Simulation summary

| crystal | space group | case | method | result | expt. |
|---|---|---|---|---|---|
| tetragonal BaIrAgIn₂ | I4mm | +1% strain along the [110] axis, no transverse cell relaxation | DFT-r2SCAN | mean distance to the closest neighbouring atom 2.869 Å; shortest bond length from Ba to its first coordination sphere 3.501 Å; longest center-to-vertex distance in the Ba coordination polyhedron 3.869 Å | - |
| SiGe5N8 | Pm | +0.75% shear strain between [010] and [001] | DFT-PBE | mean distance to the closest neighbouring atom 1.827 Å; shortest bond length from Si to its first coordination sphere 1.752 Å; longest center-to-vertex distance in the Si coordination polyhedron 1.801 Å | - |
| SnS | P63mc | on the lattice of PbS | rev-vdW-DF2 | mean distance to the closest neighbouring atom 2.764 Å; avg. NN distance at the Sn site (3 neighbors) 2.764 Å | - |
| WMoS₄ | - | ultrathin sheet, biaxially strained in plane by -0.75% | DFT-PBEsol | mean distance to the closest neighbouring atom 2.390 Å; distance between the outermost atomic planes 3.144 Å; shortest bond length from Mo to its first coordination sphere 2.389 Å; longest center-to-vertex distance in the Mo coordination polyhedron 2.393 Å | - |
| trigonal PbGeCS | P3m1 | (0001) plane strained biaxially by -1.5%, remaining dimensions unchanged | PBE+D3(BJ) | mean distance to the closest neighbouring atom 2.279 Å; shortest bond length from Pb to its first coordination sphere 2.636 Å; longest center-to-vertex distance in the Pb coordination polyhedron 2.636 Å | - |
| cubic Ca₃AsSb | Pm3̄m | keeping the Ca₃AsBi lattice | DFT-PBEsol | mean distance to the closest neighbouring atom 2.950 Å; avg. NN distance at the Sb site (12 neighbors) 3.853 Å | - |
| trigonal HfSSe | P3m1 | shear strain of +1.5% between the [11̄00] and [112̄0] directions | PBE+D3(BJ) | mean distance to the closest neighbouring atom 2.578 Å; shortest bond length from Se to its first coordination sphere 2.664 Å; longest center-to-vertex distance in the Se coordination polyhedron 2.678 Å | - |
| ZrO2 | Fm-3m | on the lattice of CeO2 | DFT-r2SCAN | mean distance to the closest neighbouring atom 2.353 Å; avg. NN distance at the Zr site (8 neighbors) 2.353 Å | - |
| orthorhombic Ni₂GeSi | Pmc2₁ | shear strain of +0.75% between the [001] and [010] directions | DFT (LDA) | mean distance to the closest neighbouring atom 2.273 Å; shortest bond length from Si to its first coordination sphere 2.245 Å; longest center-to-vertex distance in the Si coordination polyhedron 2.739 Å | - |
| trigonal PtNiAl₃ | P3m1 | (0001) plane strained biaxially by +3%, remaining dimensions unchanged | DFT-PBE | mean distance to the closest neighbouring atom 2.516 Å; shortest bond length from Pt to its first coordination sphere 2.524 Å; longest center-to-vertex distance in the Pt coordination polyhedron 2.913 Å | - |
| C14 HfFe2 | P63/mmc | +2.25% uniaxial strain along [0001], other dimensions held | DFT-PBE | mean distance to the closest neighbouring atom 2.607 Å; shortest bond length from Fe to its first coordination sphere 2.447 Å; longest center-to-vertex distance in the Fe coordination polyhedron 2.505 Å | - |
| cubic LiIrIn₂ | Fm3̄m | - | DFT-PBEsol | mean distance to the closest neighbouring atom 2.788 Å; a-axis lattice constant 6.439 Å; avg. NN distance at the In site (8 neighbors) 2.788 Å | a = 6.464 Å (diffraction) |
| orthorhombic Rh₂Co₃Cu₃Al₈ | Pmm2 | shear strain of +2.25% between the [100] and [010] directions | DFT-PBEsol | mean distance to the closest neighbouring atom 2.473 Å; shortest bond length from Co to its first coordination sphere 2.431 Å; longest center-to-vertex distance in the Co coordination polyhedron 2.502 Å | - |
| trigonal gadolinium oxide (Gd₂O₃) | P3̄m1 | keeping the La₂O₃ lattice | DFT-PBEsol | mean distance to the closest neighbouring atom 2.414 Å; avg. NN distance at the Gd site (7 neighbors) 2.506 Å | - |
| Y3BiO4Se2 | Amm2 | +1% biaxial strain in the (010) plane, other dimensions held | DFT-r2SCAN | mean distance to the closest neighbouring atom 2.444 Å; shortest bond length from Y to its first coordination sphere 2.232 Å; longest center-to-vertex distance in the Y coordination polyhedron 2.259 Å | - |
| Zn2Hg4S3Te3 | P3m1 | on the lattice of Cd2Hg4S3Te3 | DFT-PBEsol | mean distance to the closest neighbouring atom 2.617 Å; avg. NN distance at the Zn site (4 neighbors) 2.573 Å | - |
| rhombohedral Ni₃Au | R3̄m | shear strain of +0.75% between the [11̄00] and [112̄0] directions | DFT-PBEsol | mean distance to the closest neighbouring atom 2.469 Å; shortest bond length from Ni to its first coordination sphere 2.416 Å; longest center-to-vertex distance in the Ni coordination polyhedron 2.704 Å | - |
| orthorhombic CoWP | Pnma | shear strain of +3.6% between the [001] and [100] directions | DFT-PBEsol | mean distance to the closest neighbouring atom 2.236 Å; shortest bond length from Co to its first coordination sphere 2.164 Å; longest center-to-vertex distance in the Co coordination polyhedron 2.327 Å | - |
| Ga4P2AsSb | I-4 | +1.6% biaxial strain in the (110) plane, other dimensions held | DFT-PBEsol | mean distance to the closest neighbouring atom 2.429 Å; shortest bond length from As to its first coordination sphere 2.490 Å; longest center-to-vertex distance in the As coordination polyhedron 2.506 Å | - |
| cubic AgSn₂ | Fm3̄m | keeping the IrSn₂ lattice | DFT-PBEsol | mean distance to the closest neighbouring atom 2.749 Å; avg. NN distance at the Ag site (8 neighbors) 2.749 Å | - |
| monoclinic Na₂LaYO₄ | C2/m | -3% strain along the [100] axis, no transverse cell relaxation | DFT-r2SCAN | mean distance to the closest neighbouring atom 2.346 Å; shortest bond length from La to its first coordination sphere 2.405 Å; longest center-to-vertex distance in the La coordination polyhedron 2.433 Å | - |
| hexagonal cadmium sulfide (CdS) | P6₃mc | shear strain of +3.6% between the [112̄0] and [11̄00] directions | DFT-PBE | mean distance to the closest neighbouring atom 2.565 Å; shortest bond length from Cd to its first coordination sphere 2.564 Å; longest center-to-vertex distance in the Cd coordination polyhedron 2.574 Å | - |
| monoclinic In₄GaP₅ | Cm | (010) plane strained biaxially by +3%, remaining dimensions unchanged | DFT (LDA) | mean distance to the closest neighbouring atom 2.497 Å; shortest bond length from In to its first coordination sphere 2.551 Å; longest center-to-vertex distance in the In coordination polyhedron 2.598 Å | - |
| SrRuO3 | Imma | +1.5% shear strain between [010] and [100] | DFT-PBEsol | mean distance to the closest neighbouring atom 2.072 Å; shortest bond length from Sr to its first coordination sphere 2.451 Å; longest center-to-vertex distance in the Sr coordination polyhedron 2.612 Å | - |
| AuCu3Sn4 | C2/m | -2.25% biaxial strain in the (001) plane, other dimensions held | DFT-PBEsol | mean distance to the closest neighbouring atom 2.548 Å; shortest bond length from Sn to its first coordination sphere 2.602 Å; longest center-to-vertex distance in the Sn coordination polyhedron 2.775 Å | - |
| monoclinic PtNi₃Si₄ | Pm | (001) plane strained biaxially by -2.4%, remaining dimensions unchanged | DFT-PBEsol | mean distance to the closest neighbouring atom 2.276 Å; shortest bond length from Ni to its first coordination sphere 2.192 Å; longest center-to-vertex distance in the Ni coordination polyhedron 2.791 Å | - |
| rhombohedral AgAuCd₂As₂ | R3m | keeping the AgAuCd₂Sb₂ lattice | DFT-PBE | mean distance to the closest neighbouring atom 2.883 Å; avg. NN distance at the As site (4 neighbors) 2.891 Å | - |
| lead sulfide (PbS) | - | ultrathin sheet, keeping the SnS lattice | DFT-PBE | mean distance to the closest neighbouring atom 2.700 Å; distance between the outermost atomic planes 2.860 Å; avg. NN distance at the Pb site (3 neighbors) 2.875 Å | - |
| WHfTe₄ | - | ultrathin sheet, biaxially strained in plane by +1% | DFT-PBE | mean distance to the closest neighbouring atom 2.797 Å; distance between the outermost atomic planes 3.834 Å; shortest bond length from W to its first coordination sphere 2.779 Å; longest center-to-vertex distance in the W coordination polyhedron 2.794 Å | - |
| orthorhombic ZrWSi₄ | F222 | keeping the TiWSi₄ lattice | DFT-PBEsol | mean distance to the closest neighbouring atom 2.503 Å; avg. NN distance at the Zr site (14 neighbors) 2.800 Å | - |
| delafossite PdCoO2 | R-3m | -1.5% uniaxial strain along [11-20], other dimensions held | DFT-PBEsol | mean distance to the closest neighbouring atom 1.900 Å; shortest bond length from O to its first coordination sphere 1.874 Å; longest center-to-vertex distance in the O coordination polyhedron 1.976 Å | - |
| tetragonal Pb₂TiSnO₆ | I4/m | (110) plane strained biaxially by +1%, remaining dimensions unchanged | DFT (LDA) | mean distance to the closest neighbouring atom 2.096 Å; shortest bond length from O to its first coordination sphere 1.943 Å; longest center-to-vertex distance in the O coordination polyhedron 2.074 Å | - |